According to DFT (PBEsol), cubic intermetallic YZn$_3$ [Pm$\bar{3}$m, cubic] has a volume of 18.4 Å³/atom. Experiment gives YZn3 (Pnma) a volume of 18.62 Å³/atom (diffraction).
At the rVV10 level, HfZr3Cl8 [R3m] shows a hole mass (harmonic mean over directions) of 0.654 m_e, a shear modulus (Hill average) of 23.63 GPa, a Young's modulus (Hill average) of 59.37 GPa, an elastic constant C11 of 133.3 GPa, an elastic constant C12 of 25.24 GPa and an elastic constant C13 of 14.39 GPa.
At the DFT-LDA level, GaSb-I shows a volume of 27.6 Å³/atom.
At the OFR2 level, trigonal Al$_3$PSb$_2$ [P3m1, trigonal] (cell parameters taken from Ga$_3$PSb$_2$) shows a calculated smallest direct gap of 0.581 eV.
According to DFT (PBEsol), orthorhombic intermetallic TaNb$_2$Mo [Immm, orthorhombic] has a phonon-limited resistivity at 300 K of 12.1 μΩ cm.
According to PET-MAD-S 1.6 (machine-learned potential), Sn2Ge2Te5Se3 [P1] has a volume of 33.9 Å³/atom.
According to TASK, monoclinic In$_2$GaP$_2$As [Cm, monoclinic] has a calculated band gap of 1.47 eV.
At the CHGNet 0.3.0 (machine-learned potential) level, zinc-blende AlAs (-1.5% axial strain in the [110] direction) shows a volume of 23.5 Å³/atom. Experiment gives unstrained AlAs (F-43m) a volume of 22.67 Å³/atom (diffraction).
At the r2SCAN+D3(BJ) level, orthorhombic lanthanum bromide (LaBr$_3$) [Cmcm, orthorhombic] shows a calculated band gap of 3.24 eV. Experiment gives LaBr3 (P63/m) an optical gap of 5.4 eV (10 K, synchrotron luminescence excitation spectra).
At the r2SCAN meta-GGA level, MgGaAlSeSTe2 [P1] (+1.5% biaxial strain in the (010) plane) shows a lowest optical phonon at the zone centre (negative if imaginary) of 67.65 cm⁻¹, a mean electronic relative permittivity of 5.986 and a long-wavelength refractive index (mean over directions) of 2.447.
According to r2SCAN meta-GGA, cubic intermetallic CrFe$_4$Pt [F$\bar{4}$3m, cubic] has a density of states within about 0.2 eV of the Fermi level of 0.671 states/eV per atom, a spin polarisation near the Fermi level of -30.87 % and a largest spin moment on one atom of 3.437 μB.
At the r2SCAN meta-GGA level, rhombohedral magnesium zinc selenide (Mg$_4$ZnSe$_5$) [R$\bar{3}$m, rhombohedral] (remark: without LO-TO splitting) shows a top optical phonon of 333 cm-1.